DFT results

At the LDA level, the (0001) surface of hcp Co (space group P63/mmc) (13.9 Å film) shows a work function φ of 5.41 eV. Experimentally, the (0001) surface of Co (P63/mmc) has a work function of 5.1 eV (hcp, (0001) face, 300 K, photoemission).

At the PBEsol+D3(BJ) level, the (100) surface of BaGaAl (space group P4/nmm) (11.1 Å film) shows a work function φ of 2.77 eV.